Simulation summary

revPBE+D3(BJ) predicts that Al2PAs (space group R3m, no. 160) (remark: without LO-TO splitting) has a highest optical phonon frequency at Γ of 440 cm^-1.
DFT (PBE) predicts that tetragonal strontium hafnate ([100] axis strained uniaxially by +0.75%) has an atomic volume of 14.0 A^3/atom.
DFT (PBEsol) gives Y2O3 (space group P-421c) a ρ of 4.275 g cm⁻³, a mean nearest-neighbor separation of 2.154 angstrom, a lattice constant a of 7.730 angstrom, a cell parameter along the c axis of 5.872 angstrom and an Y-site bond length averaged over the 5 nearest neighbours of 2.214 angstrom. Experiment gives Y2O3 (bcc, Ia-3) a density of 5.03 g/cm³.
MACE-MPA-0 (machine-learned potential) gives potassium niobate (space group Pm-3m, no. 221) (biaxial ε∥ = +1%, (001) plane) a strain-induced change in total energy of 3.044 meV per atom and a ⟨σ∥⟩ (tension positive) of 3.572 GPa.
PET-OMat-S (machine-learned potential) gives hafnium carbide (space group P-6m2, no. 187) a relative energy E_rel (reference: P63mc structure) of 234.2 meV per atom.
DFT (PBEsol) gives LaNi3B2 (space group P6/mmm, no. 191) an atomic volume of 11.5 A^3/atom.
DFT (LDA) gives Cd4Zn2SSe5 (space group P3m1, no. 156) (biaxial ε∥ = -1.5%, (0001) plane) a directionally averaged hole effective mass (harmonic mean) of 0.156 m_0.
DFT (PBE) gives In2AsSb (space group P-4m2, no. 115) (at the lattice parameters of In2PSb) a calculated bandgap energy of 0.00 eV. Experiment gives InAs0.50Sb0.50 (alloy, zinc blende, F-43m) a band gap of 0.11 eV (film, 5 K, magneto-infrared transmission).
GW (G0W0 from PBEsol) gives HfSnO4 (space group P-4m2) a calculated bandgap energy of 3.12 eV.
PBE+D3 predicts that gold(I) iodide (space group P4_2/ncm, no. 138) has an electron band mass of 0.53 m_0.
SevenNet-0 (machine-learned potential) predicts that zabuyelite (Li2CO3) (space group C2/c) (+0.8% biaxial strain in the (001) plane) has a strain-induced change in total energy of 0.436 meV per atom and a ⟨σ∥⟩ (tension positive) of 0.845 GPa.
BLYP predicts that Se2MoO9 (space group P-3m1, no. 164) has an atomic volume of 14.7 A^3/atom.
PET-OMat-S (machine-learned potential) predicts that Cr4HfVC4 (space group C2/m, no. 12) (remark: without LO-TO splitting) has a highest optical phonon frequency at Γ of 710 cm^-1.
PBE0 predicts that NaCl-type strontium selenide has a calculated minimum direct band gap of 4.594 eV. Measurements on it find a smallest direct gap of 4.47 eV (single crystal, optical spectra).
PET-OMat-S (machine-learned potential) predicts that CoZnO2 (space group P3m1, no. 156) (biaxial ε∥ = -3%, (0001) plane) (remark: not the ground state) has a strain-induced change in total energy of 13.96 meV per atom and a ⟨σ∥⟩ (tension positive) of -5.989 GPa.
DFT (PBEsol) predicts that MoW2N3 (space group P-62c, no. 190) (remark: doubtful: the cell's symmetry or starting geometry may have kept it from a lower structure) has a mean nearest-neighbor separation of 2.174 angstrom, a minimum distance from N to its nearest neighbors of 2.169 angstrom and a maximum distance from N to its first-shell neighbors of 2.184 angstrom.
DFT (PBEsol) gives KCrAs2O7 (space group C2, no. 5) a magnetic moment of 0.27 μB/atom.
PET-OMat-S (machine-learned potential) gives MnFe3 (space group Pmm2, no. 25) (+1.6% biaxial (010) strain at constant perpendicular cell length) a strain-induced change in total energy of 7.229 meV per atom and a ⟨σ∥⟩ (tension positive) of 5.776 GPa.
DFT (LDA) predicts that vanadium diselenide (space group P-3m1, no. 164) (remark: not the ground state; without LO-TO splitting) has a highest optical phonon frequency at Γ of 365 cm^-1.
DFT (PBEsol) predicts that Ga5P2As2Sb (space group I-4m2, no. 119) has a lattice constant a of 4.008 angstrom, a cell parameter along the c axis of 28.23 angstrom, a ρ of 4.996 g cm⁻³, a mean nearest-neighbor separation of 2.434 angstrom, a minimum distance from As to its nearest neighbors of 2.449 angstrom and a maximum distance from As to its first-shell neighbors of 2.452 angstrom.
DFT (PBEsol) predicts that In2GaAlO6 (space group Cm, no. 8) has a directionally averaged hole effective mass (harmonic mean) of 2.598 m_0.
DFT (PBE) predicts that HfPt (space group Pm-3m, no. 221) (at the lattice parameters of HfRu) has a calculated bandgap energy of 0.00 eV.
DFT (r2SCAN) gives In2BAs3 (space group Imm2) a calculated bandgap energy of 0.16 eV.
PBE+D3(BJ) gives PbZnTe2 (space group P-6m2, no. 187) (P = 0.5 GPa) a ΔV/V0 of -2.862 %.
DFT (r2SCAN) predicts that Ba2LaSbO6 (space group Fm-3m, no. 225) has a calculated bandgap energy of 4.94 eV.
DFT (r2SCAN) predicts that NbWAl10 (space group P312, no. 149) (biaxial ε∥ = +1%, (0001) plane) has a strain-induced change in total energy of 2.641 meV per atom and a ⟨σ∥⟩ (tension positive) of 2.651 GPa.
DFT (r2SCAN) predicts that SrCaAsBr (space group Pmm2) (on the lattice of SrCaAsI) has a minimum optical phonon frequency ω_min at the Γ point (imaginary modes negative) of 51.01 cm^-1.
DFT (PBE) predicts that TiO2(B) (space group C2/m) (+1.6% biaxial strain in the (001) plane) has a strain-induced change in total energy of 6.068 meV per atom and a ⟨σ∥⟩ (tension positive) of 4.973 GPa.
PET-OMAD-S (machine-learned potential) gives MoRh (space group R-3m, no. 166) an atomic volume of 14.3 A^3/atom.
DFT (PBE) predicts that In4Al3P3As4 (space group R3m, no. 160) (biaxial ε∥ = +1%, (0001) plane) has an atomic volume of 26.1 A^3/atom.
DFT (PBEsol) predicts that NaCu3Ru2S6 (space group C2/m, no. 12) has an electronic density of states near the Fermi level (within about 0.4 eV) of 0.520 states/eV per atom.
DFT (LDA) gives α-SnSe (space group Pnma) (-1.6% biaxial strain in the (100) plane) a strain-induced change in total energy of 4.055 meV per atom and a ⟨σ∥⟩ (tension positive) of -1.637 GPa.